Computed values

Calculations on HfMoCN in P3m1, #156 with PET-OMat-S (machine-learned potential) yield an elastic constant C44 of 109.5 GPa, a Poisson's ratio (Hill average) of 0.280, a longitudinal speed of sound in a polycrystal of 6.459 km/s, a transverse speed of sound in a polycrystal of 3.570 km/s and an elastic Debye temperature of 525.8 K.

Calculations on the lead tin titanium oxide Pb2SnTiO6 in Fm-3m, #225 with MACE-MPA-0 (machine-learned potential) yield a volume of 13.3 Å³/atom.

With r2SCAN meta-GGA, we obtain for Ti2FeAuCo2Al2 in P-4m2 (-0.75% biaxial strain in the (001) plane) a net magnetic moment of 0.00 μB/atom.

Calculations on NaInS2 in I-42d with PET-OMat-S (machine-learned potential) yield a volume of 27.6 Å³/atom. Experiment gives NaInS2 (R-3m) a volume of 20.76 Å³/atom (diffraction).

With r2SCAN meta-GGA, we obtain for KAgO2 in C2/m a mean electron effective mass of 0.89 m_e.

With BLYP, we obtain for Nb5TaC3N3 in P3m1, #156 a density of states within about 0.4 eV of the Fermi level of 0.505 states/eV per atom.

With r2SCAN meta-GGA, we obtain for Pd2AuTl in P42/mmc a density of states within about 0.4 eV of the Fermi level of 0.348 states/eV per atom.

Calculations on the zirconium tantalum tin sulfide ZrTaSnS6 in Cm, #8 with r2SCAN+rVV10 yield a volume of 22.1 Å³/atom.

With r2SCAN meta-GGA, we obtain for A15 Mo3Al in Pm-3n, #223 (-2% uniaxial strain along [111]) a lattice constant a of 4.938 Å, a density of 8.687 g/cm³, a mean distance to the nearest neighbour of 2.538 Å, a shortest distance from Al to its first shell of neighbours of 2.744 Å, a longest distance from Al to its first shell of neighbours of 2.777 Å and a mean transverse strain of 0.617 %. As measured, unstrained Mo3Al (A15, Pm-3n) has a = 4.95 Å. As measured, unstrained Mo3Al (Pm-3n) has a density of 8.2 g/cm³.

With r2SCAN meta-GGA, we obtain for Ba2RuZnO6 in I4/mmm (on the lattice of Sr2RuZnO6) a net magnetic moment of 0.20 μB/atom.

With OFR2, we obtain for Cu2AlBSe4 in I-4 a formation energy of -0.41 eV/atom.

Calculations on intermetallic MoPt3Co2 in P-6m2, #187 with DFT (PBEsol) yield a volume of 13.8 Å³/atom.

Calculations on intermetallic Ta2Co12AlGa in I4/mmm, #139 with DFT (PBEsol) yield a volume of 11.3 Å³/atom.

Calculations on Cs4HClBr2 in P2/m, #10 with DD-RSH-CAM yield a calculated band gap of 6.01 eV.

With rVV10, we obtain for Si2HCl5 in P21/c, #14 a volume of 25.4 Å³/atom.

Calculations on intermetallic TaCoNi2Al4 in P4/mmm, #123 with r2SCAN meta-GGA (remark: doubtful: it includes the strain energy of another functional's geometry) yield a formation energy of -0.43 eV/atom.

With r2SCAN meta-GGA, we obtain for CoPt2In3 in P-3m1 (remark: doubtful) a volume of 17.4 Å³/atom.

With mBEEF, we obtain for intermetallic MoNi4 in I4/m, #87 (+1% biaxial strain in the (110) plane) a calculated band gap of 0.00 eV. In the lab, unstrained MoNi4 (I4/m) shows a band gap of 0 eV (metallic, no gap).

Calculations on intermetallic MgYAg2 in P4/mmm, #123 with HSE06 hybrid DFT yield a volume of 21.5 Å³/atom.

With r2SCAN meta-GGA, we obtain for titanium orthosilicate in I41/a, #88 (remark: doubtful) a hole mass (harmonic mean over directions) of 1.503 m_e.

With DFT (PBEsol), we obtain for intermetallic Ca2RhPt3 in R-3m, #166 an elastic constant C33 of 260.2 GPa, an elastic constant C44 of 64.39 GPa, a Poisson's ratio (Hill average) of 0.294, a longitudinal speed of sound in a polycrystal of 4.580 km/s, a transverse speed of sound in a polycrystal of 2.474 km/s and an elastic Debye temperature of 313.7 K.

Calculations on Sc2Se2Te in Immm, #71 with PET-OMat-S (machine-learned potential) yield a shear modulus (Hill average) of 27.08 GPa, a Young's modulus (Hill average) of 67.48 GPa, a Poisson's ratio (Hill average) of 0.246, a longitudinal speed of sound in a polycrystal of 4.188 km/s, a transverse speed of sound in a polycrystal of 2.431 km/s and an elastic Debye temperature of 267.0 K.

With HSE06 hybrid DFT, we obtain for LaN2 in Fm-3m a density of states within about 0.2 eV of the Fermi level of 1.085 states/eV per atom and a mean Fermi velocity of 3.954 10⁵ m/s.

With TM, we obtain for VSn2S4Se2 in P-3m1, #164 (remark: doubtful: it includes the strain energy of another functional's geometry) a formation energy of -0.57 eV/atom.

With r2SCAN+D3(BJ)-ATM, we obtain for Cs2KHS2O8 in C2/m (on the lattice of Cs2KHSe2O8) (remark: doubtful) a hole mass (harmonic mean over directions) of 7.345 m_e.

With HSE06 hybrid DFT, we obtain for boron nitride in P-6m2, #187 a calculated smallest direct gap of 5.853 eV. Measurements on BN (hexagonal (layered), P63/mmc) find a smallest direct gap of 6.42 eV (film, 300 K, photocurrent excitation spectroscopy).

With rVV10, we obtain for TiWS3Se in P3m1, #156 (on the lattice of NbWS3Se) a density of states within about 0.4 eV of the Fermi level of 0.317 states/eV per atom, a shear modulus (Hill average) of 24.47 GPa, a Young's modulus (Hill average) of 62.75 GPa, an elastic constant C11 of 168.7 GPa, an elastic constant C12 of 48.84 GPa and an elastic constant C13 of 11.06 GPa.

With DFT-LDA, we obtain for cubic perovskite cesium zinc trifluoride (remark: doubtful: it includes the strain energy of another functional's geometry) a formation energy of -2.87 eV/atom.

Calculations on ScIn5B2N8 in P3m1, #156 with PET-OMat-S (machine-learned potential) yield a volume of 13.6 Å³/atom.

Calculations on the niobium chromium phosphide NbCrP in P-62m, #189 with HSE06 hybrid DFT (remark: doubtful: it includes the strain energy of another functional's geometry) yield a formation energy of -0.52 eV/atom.

With DFT-LDA, we obtain for intermetallic U2RhMg8 in P4/mmm, #123 a net magnetic moment of 0.63 μB/atom.

Calculations on the lanthanum copper sulfide LaCuS3 in R-3c, #167 with DFT (PBEsol) yield a volume of 18.8 Å³/atom.